Simulation summary

cubic antiperovskite CMn3Zn, alternating spin-up and spin-down (111) planes by AM05 → density of states within about 0.4 eV of the Fermi level 0.989 states/eV per atom, largest spin moment on one atom 1.671 μB, energy relative to the ferromagnetic start 30.92 meV per Mn atom [observed: CMn3Zn (Pm-3m): ordered moment 1.3 μB (powder, for Mn, 295 K, neutron diffraction)]
monoclinic ordered InP0.875As0.125 (Cm, monoclinic), -1% biaxial strain parallel to (010) by r2SCAN → theoretical smallest direct gap 0.934 eV
PdNiSn2 (P-3m1) by PBEsol → density of states within about 0.2 eV of the Fermi level 0.503 states/eV per atom, mean Fermi velocity 7.296 10⁵ m/s
trigonal Al2MgO6Sn (P-3m1, trigonal), -2% biaxial strain parallel to (0001) by PBE+D3(BJ) → energy relative to the unstrained cell 10.03 meV/atom, mean in-plane stress, positive in tension -7.200 GPa